DFT results

At the r2SCAN level, Al₂Fe₃B₂ (Cmmm, no. 65) shows a bulk modulus of 172 GPa.

At the r2SCAN level, tungsten substituting for niobium (next to 4 C and 1 N) in Nb₂Zr₂CN (P4mm, no. 99) (1 in 8) shows a lattice constant a of 3.136 Å, a lattice constant c of 9.193 Å, a mean distance from the doped site to its 5 nearest neighbours of 2.202 Å and a change in volume per atom of -0.664 %.

At the r2SCAN level, ZrFe6Ge6 (P6/mmm) (remark: not the ground state) shows a net magnetic moment of 1.12 μB per atom.

At the PBEsol level, a neutral Ti-on-Zr antisite in ZrTi3N (Pm-3m) (35-atom cell, from the pure elements) shows a formation energy of -0.18 eV.

At the HSE06 level, the (110) surface of SnSe (I4/mmm) (12.1 Å film) shows an electron affinity of 3.95 eV. In the lab, SnSe (orthorhombic (GeS-type, Pnma)) shows an electron affinity of 4.03 eV ((100) face, photoemission plus optical absorption).

According to HSE12, Pd substituting for Ni (site 1 of 3) in TaNi7 (P-6m2) (1 in 21) has a density of states within about 0.4 eV of the Fermi level of 0.506 states/eV per atom.

According to PBEsol, La4AlGa3O12 (P-1) has a mean distance from Al to its 6 nearest neighbours of 1.916 Å.

According to HSE06, a neutral oxygen-site vacancy in PdRaO₃ (P6₃mc, no. 186) (30-atom cell) has a calculated widest gap near the Fermi level of 1.573 eV and a calculated gap between filled and empty levels of 1.573 eV.